Simulation summary

α-germanium telluride / DFT-PBEsol / elastic constant C<sub>33</sub> 51.65 GPa / elastic constant C<sub>44</sub> 35.90 GPa / Voigt-Reuss-Hill Poisson ratio ν<sub>VRH</sub> 0.204 / polycrystalline longitudinal elastic wave velocity v<sub>l</sub> 3.667 km/s / shear sound speed (polycrystalline) 2.235 km/s / Debye temperature Θ<sub>D</sub> from the average sound velocity 243.8 K; vs experimental value: Poisson's ratio = 0.27 (resonant ultrasound spectroscopy at room temperature), longitudinal speed of sound = 3437 m/s, or 3.437 km/s, transverse speed of sound = 1.8 km/s (polycrystal, resonant ultrasound spectroscopy), Debye temperature = 166 K (calorimetric, from liquid-helium-range heat capacity)
zinc oxide (ZnO), P = 5 GPa / DFT-PBE (remark: doubtful) / static dielectric constant 10.1; vs experimental value: ZnO (wurtzite, P63mc): static permittivity = 8.2 (clamped (constant strain), infrared reflectivity)
monoclinic ordered AlP<sub>0.75</sub>As<sub>0.25</sub> (space group Cm, No. 8) / PW91 (remark: doubtful) / average electron effective mass 0.33 m₀
tin monoxide (SnO), two-dimensional structure, biaxially strained in plane by -0.5% / DFT (LDA) / mean nearest-neighbour (NN) spacing 2.120 Å / geometric thickness (center to center of the outermost atoms) 2.699 Å / minimum first-shell distance around O 2.120 Å / maximum distance from O to its first-shell neighbors 2.159 Å
K2MoCl6 (space group Fm-3m), +2.25% biaxial strain in the (111) plane / HSEsol / calculated E<sub>gap</sub> 0.00 eV
monoclinic GeS<sub>4</sub>Se<sub>4</sub>Sn<sub>2</sub>Zr (space group C2, No. 5) / SCAN / ΔE<sub>f</sub> -0.58 eV per atom
monoclinic PtSi<sub>8</sub>Ti<sub>6</sub>Zr (space group Pm, No. 6) / DFT-r2SCAN / ΔE<sub>f</sub> -0.71 eV per atom
rhombohedral ordered AlTe<sub>0.5</sub>Se<sub>0.5</sub> (space group R3m, No. 160), shear strain of +2.25% between the [11-20] and [0001] directions / PBE+D3(BJ) / mean nearest-neighbour (NN) spacing 2.547 Å / minimum first-shell distance around Se 2.504 Å / maximum distance from Se to its first-shell neighbors 2.506 Å
trigonal C<sub>5</sub>Si (space group P3m1, No. 156) / DFT-PBEsol / ΔE<sub>f</sub> 0.39 eV per atom
Mn2PBr (space group R-3m) / DFT-PBE (remark: not the ground state) / magnetization M 1.39 μ_B/atom
tetragonal GeMoSi (space group I4mm, No. 107), (001)-plane biaxial strain: +2.4% / RPBE / cell volume per atom 15.4 Å³/atom
tetragonal CdPbSnTe<sub>3</sub> (space group I4mm, No. 107) / DFT-r2SCAN / DOS near E<sub>F</sub> (about ±0.2 eV) 0.113 states/eV per atom
rhombohedral ordered MgBeTe<sub>0.5</sub>Se<sub>1.5</sub> (space group R3m, No. 160) / PET-OMat-S (machine-learned potential) / K<sub>0</sub> 49 GPa
hexagonal CoMoRe<sub>6</sub> (space group P-6m2, No. 187), (11-20)-plane biaxial strain: +3% / DFT-PBEsol / cell volume per atom 14.6 Å³/atom
tetragonal silicon carbide (SiC) (space group I-4m2, No. 119), (001)-plane biaxial strain: +1% / PBE+D3(BJ)-ATM (remark: doubtful) / energy difference ΔE with respect to the unstrained lattice 1.728 meV atom⁻¹
Ta2Si3C5 (space group P3m1) / MACE-MPA-0 (machine-learned potential) / lowest zone-centre optic mode frequency (negative when imaginary) 27.30 cm-1
monoclinic O<sub>6</sub>Si<sub>2</sub>Ti (space group C2, No. 5) / DFT-PBE (remark: doubtful) / average electron effective mass 5.11 m₀
Rb2AgCrF6 (space group Fm-3m) / PBE+U / cell volume per atom 17.0 Å³/atom
CuAu-ordered Ga<sub>0.5</sub>In<sub>0.5</sub>P (space group P-4m2, No. 115) / GFN1-xTB (tight binding) / cell volume per atom 24.1 Å³/atom
orthorhombic ordered Hf<sub>0.5</sub>Zr<sub>0.5</sub>SiO<sub>4</sub> (space group Pmm2, No. 25) / DFT-PBEsol / cell volume per atom 9.5 Å³/atom
fergusonite YNbO4 (space group C2/c), +2.25% uniaxial strain along [001] / r²SCAN+rVV10 / hole effective mass m<sub>h</sub>* harmonically averaged over directions 1.728 m₀
hexagonal HfS<sub>8</sub>W<sub>3</sub> (space group P-6m2, No. 187) / GFN1-xTB (tight binding) / K<sub>0</sub> 58 GPa
trigonal lanthanum scandate (LaScO<sub>3</sub>) (space group P3m1, No. 156) / PW91 / calculated minimum direct band gap 3.921 eV; vs experimental value: LaScO3 (Pnma): band gap = 6.0 eV (onset of optical conductivity)
tetragonal lithium orthoantimonate (Li<sub>3</sub>SbO<sub>4</sub>) (space group I4/mmm, No. 139), (001)-plane biaxial strain: +2.4% / HSEsol / calculated E<sub>gap</sub> 3.39 eV